DFT results

When the CoCrIrPb(110) surface (F-43m) (4.5 Å slab) is calculated with PBE (remark: doubtful: the run may have ended in a false, metastable or unconverged electronic or spin state), the magnetic moment per atom is 0.19 μB per atom. When a neutral Al-on-Sb antisite (next to 4 Ga) in Al3As3Ga2Sb2 (P1) (30-atom supercell, referenced to the pure elements) is calculated with PBE (remark: doubtful: it includes the strain energy of another functional's geometry), the formation energy E_f is 1.18 eV. When 1T-S2Ta is calculated with r²SCAN+D3(BJ), the cell volume per atom is 19.3 Å³/atom. When S2Ta (Fmm2) is measured, the volume is 35.06 Å³/atom (diffraction). We ran LDA on a neutral vacancy on the Zn sublattice (next to 4 Cd, 4 Pt and 4 Zn) in CdLiPt3Zn3 (P-4m2) (32-atom supercell, referenced to the pure elements) (remark: doubtful: it includes the strain energy of another functional's geometry) and found that its formation energy E_f is 0.86 eV. We ran PBE on Al4Hf3N8Zr (P-3m1) and found that its computed Eg is 0.00 eV. When ordered W0.5Mo0.5O3 (Pmn21) is calculated with LDA, the computed minimum vertical band gap is 2.223 eV. We ran PBEsol on the (100) surface of GaAl4As5 (I-4) (18.0 Å film) and found that its mean nearest-neighbour distance is 2.472 Å, its vertical distance between the film's topmost and bottommost nuclei is 17.01 Å and its shortest interatomic distance d_min is 2.433 Å. When As2Ga3In2N3 (C2) is calculated with PBEsol, the formation energy per atom is -0.17 eV atom⁻¹. We ran PBE on the PtSeTe(11-20) surface (P3m1) (9.8 Å slab) and found that its electron work function is 4.96 eV. When the CoFe2Pd(110) surface (P4/mmm) (5.8 Å slab) is calculated with SevenNet-l3i5 (machine-learned potential), the surface energy σ is 2.67 J/m2. When a neutral vacancy on the Mg sublattice in CMgN2 (R-3m) (32-atom supercell) is calculated with r2SCAN, the total magnetic moment per cell is 2 μ_B and the maximum local spin moment is 0.148 μ_B. When the ordered Ge0.5Si0.5O2(110) surface (C2221) (10.2 Å slab) is calculated with PBE, the computed Eg is 3.97 eV. We ran PET-MAD-S 1.6 (machine-learned potential) on ordered Mg1.5Zn0.5In (Amm2) and found that its cell volume per atom is 21.2 Å³/atom. We ran revPBE+D3(BJ) on C3In6S2Te (Cm) and found that its energy of mixing ΔE_mix (reference states: In2CTe and In2CS, both in space group R3m) is 6.645 meV atom⁻¹. When the K2NiF4-type Ba2O4Ru(001) surface (6.8 Å slab) is calculated with PBE, the magnetic moment per atom is 0.27 μB per atom. We ran PBE0@PBE on a free-standing 2D crystal of Ge2S3SeSn2 and found that its computed Eg is 1.81 eV. We ran PBE on a free-standing 2D crystal of AlGaSeTe (remark: doubtful) and found that its ionization potential (IP) is 5.32 eV. When the AlAuTe2(11-20) surface (P3m1) (8.8 Å slab) is calculated with PET-OMat-S (machine-learned potential), the surface energy σ is -0.05 J/m2. We ran rVV10 on the ordered NiP0.5As0.5(11-20) surface (P-6m2) (7.0 Å slab) and found that its computed Eg is 0.00 eV. We ran LDA+SOC on a free-standing 2D crystal of BiSSbTe2 (R3m) (1 layer thick) (remark: doubtful: it includes the strain energy of another functional's geometry) and found that its formation energy per atom is -0.17 eV atom⁻¹. We ran r²SCAN+rVV10 on a sheet of GeBiSbTe4 (R3m) (2 layers) (remark: doubtful: the gap is so narrow that the bands may be crossed or inverted) and found that its computed minimum vertical band gap is 0.077 eV. In the lab, bulk GeBiSbTe4 (trigonal, R-3m) shows a band gap of 0.2 eV. We ran PBE on C2NbZr (R-3m) and found that its formation energy per atom is -0.82 eV atom⁻¹. We ran PBE on ferroelectric LiO3Ta (R3c) and found that its Hill-averaged shear modulus GH is 84.53 GPa, its Young's modulus (Voigt–Reuss–Hill average) is 206.3 GPa, its single-crystal elastic constant C11 is 222.8 GPa, its single-crystal elastic constant C12 is 49.99 GPa, its single-crystal elastic constant C13 is 77.15 GPa and its single-crystal elastic constant C33 is 259.3 GPa. Measurements on LiO3Ta (R3c) find a shear modulus of 92.02 GPa (trigonal, 298 K, Hill average of single-crystal elastic constants), a Young's modulus of 200 GPa (approximate value), a C11 of 233 GPa (296 K, ultrasonic velocities), a C12 of 47 GPa (trigonal, single crystal, constant electric field), a C13 of 83.6 GPa (single crystal) and a C33 of 271 GPa (single crystal, 298 K, constant electric field). We ran PBE on a free-standing 2D crystal of MoNbS4 (Cm) (1 layer thick) and found that its electron work function is 6.02 eV.